Computed values

[DFT-r2SCAN] CuMn2NTe (P4/mmm): spin polarisation of the current along its most favourable direction = 0.0 %, largest altermagnetic band splitting = 0.00 eV, average altermagnetic spin splitting = 0.000 eV, altermagnetic (AM) stabilisation energy ΔE = min(E_non-AM) − min(EAM) = -80.8 meV per magnetic atom
[r2SCAN+rVV10] CuBe3S4 (I-42m): volume = 15.1 Å3/atom
[DFT-PBE] Ir3Sn (Pm-3m): B0 = 257 GPa
[r2SCAN+rVV10] SrI2 (C2/m): density ρ = 3.63 g/cm^3, cohesion energy = 3.52 eV/atom; vs measured: SrI2 (Pbca): density = 4.5 g/cm³, cohesive energy = 234.3 kcal/mol (298 K)
[DFT-r2SCAN] NbI3 (P63/mcm): E_f = -0.61 eV/atom
[DFT-r2SCAN] MnRu2S6 (Pnnm): E_f = -0.63 eV/atom
[DFT-r2SCAN] CaAl2S4 (I-4): density ρ = 2.28 g/cm^3, energy above the lowest-energy combination of other phases = 49 meV/atom, cohesion energy = 4.60 eV/atom
[r2SCAN's bands with HSE06's correction to the gap (with spin-orbit coupling)] Tl2HgSnSe4 (I-42m), temperature: 300, carriers: holes, doping: 19: bandgap calculated with spin–orbit coupling (SOC) = 1.05 eV; vs measured: band gap = 1.26 eV
[r2SCAN+D4] SiH3Cl (P21/c): E_f = -0.38 eV/atom
[r2SCAN+rVV10] NaSrCl3 (R-3): magnetization M = 0.00 Bohr magnetons per atom
[PET-OMATPES, in a cluster expansion on structures that the potential relaxed and DFT didn't] NbCo4Be2Si2 (I4/mmm), pair: Be Si: ordering energy from an MLIP-based cluster expansion = 93 meV/atom
[r2SCAN+U] FeF2 (I-42d): maximum local magnetic moment = 3.36 μ_B, magnetization = 0.00 T, E(lowest non-FM order) − E(FM) = -18.8 meV per magnetic atom; vs measured: FeF2 (amorphous): saturation moment per atom = 1.3 μB (film, approximate; saturated at high field, below 21 K, magnetization); FeF2 (rutile, P42/mnm): ordered moment = 3.93 μB (single crystal, for Fe, high-energy nonresonant magnetic x-ray diffraction)
[DFT-r2SCAN] LiYZrO4 (Pmc21): E_f = -3.26 eV/atom
[DFT-r2SCAN] Be4SeF6 (F-43m): calculated Eg (direct) = 6.87 eV
[DFT-r2SCAN] Ho3Hg (P63/mmc): volume = 26.9 Å3/atom
[DFT-r2SCAN] BaIrPH (P4/nmm): density ρ = 7.84 g/cm^3, energy above the lowest-energy combination of other phases = 78 meV/atom, density of states at the Fermi level = 0.33 per eV per atom
[r2SCAN+rVV10] Tl2YCuTe3 (P63/mmc): E_f = -0.78 eV/atom
[DFT-r2SCAN] Hf3Ti2Ga3 (P63/mcm): maximum local magnetic moment = 0.56 μ_B, magnetization = 0.14 T, absolute value of the spin polarization at EF = 34 %, E(lowest non-FM order) − E(FM) = 2 meV per magnetic atom
[r2SCAN+U] Li6CoCl8 (Fm-3m): density ρ = 2.38 g/cm^3, energy above the lowest-energy combination of other phases = 0 meV/atom
[DFT-HSE06] Ba2TiPoO6 (R3m): calculated Eg (direct) = 3.81 eV, density ρ = 6.99 g/cm^3, energy above the lowest-energy combination of other phases = 26 meV/atom
[DFT-HSE06] KNO2 (Cm): calculated Eg (direct) = 4.67 eV, density ρ = 1.86 g/cm^3, energy above the lowest-energy combination of other phases = -3 meV/atom; vs measured: density = 1.915 g/cm³ (monoclinic)
[r2SCAN+U] wolframite-type MnMoO4: density ρ = 5.20 g/cm^3; vs measured: MnMoO4 (monoclinic, C2/m): density = 4.05 g/cm³ (298 K)
[DFT-r2SCAN] La2Be2TiO7 (P-421m): density ρ = 5.08 g/cm^3, energy above the lowest-energy combination of other phases = 23 meV/atom, cohesion energy = 6.76 eV/atom
[DFT-PBE] NaSbO2 (C2/c): calculated Eg (direct) = 1.54 eV